Calculated properties

| crystal | space group | system | functional | remark | result | lab value |
|---|---|---|---|---|---|---|
| LiFeAs | P4/nmm, no. 129 | - | r²SCAN+rVV10 | doubtful | density of states within about 0.2 eV of the Fermi level 0.618 states/eV per atom | - |
| Zr$_2$N | P4$_2$/mnm, no. 136 | (001)-oriented surface, 4.9 Å film | LDA | - | density of states within about 0.2 eV of the Fermi level 0.963 states/eV per atom | - |
| grattarolaite (Fe$_3$PO$_7$) | R3m, no. 160 | neutral Fe vacancy, 33-atom cell, from the pure elements | PBE | not the ground state; doubtful | defect formation energy 4.30 eV | - |
| MoSTe | R3m, no. 160 | two-dimensional (2D) nanosheet, 1 layer | LDA | - | hole mass (harmonic mean over directions) 2.942 m_e | - |
| B-Nb$_2$O$_5$ | - | - | PBEsol | - | lattice constant a 12.79 Å; lattice constant b 4.887 Å; lattice constant c 5.552 Å; density 5.254 g/cm³; mean distance to the nearest neighbour 1.860 Å; β of the conventional cell 104.4 ° | a = 12.73 Å (crystal structure determination, on the paper's own axes), density = 5.29 g/cm³ (B, X-ray) |
| YSc$_2$In$_3$N$_6$ | C2/m, no. 12 | (100)-oriented surface, 4.9 Å film | MACE-MPA-0+D3(BJ) (machine-learned potential) | - | surface energy 2.55 J/m2 | - |
| Mg$_2$SSe | P$\bar{4}$m2, no. 115 | - | PBE+D3(BJ) | - | calculated band gap 2.91 eV | - |
| PtS$_2$ | P$\bar{3}$m1, no. 164 | two-dimensional (2D) nanosheet, 2 layers | PBE | - | electron affinity 4.68 eV | - |
| Al$_2$TaNbO$_8$ | Cm, no. 8 | neutral O vacancy (site 8 of 8), 36-atom cell | HSE06@PBE | - | calculated widest gap near the Fermi level 3.590 eV; calculated gap between filled and empty levels 2.043 eV | - |
| CoFe | Pm$\bar{3}$m, no. 221 | (110)-oriented surface, 5.9 Å film | PBEsol | - | surface energy 2.64 J/m2 | - |
| TiNbGe$_4$ | F222, no. 22 | - | PET-OMAD-S (machine-learned potential) | - | bulk modulus 131 GPa | - |
| Ge$_2$Si$_3$ | Cm, no. 8 | P at the Si position (site 4 of 6), 1 in 18 | PBEsol | - | lattice constant a 12.91 Å; lattice constant b 3.921 Å; lattice constant c 9.529 Å; mean distance from the doped site to its 4 nearest neighbours 2.370 Å; change in volume per atom -0.703 % | - |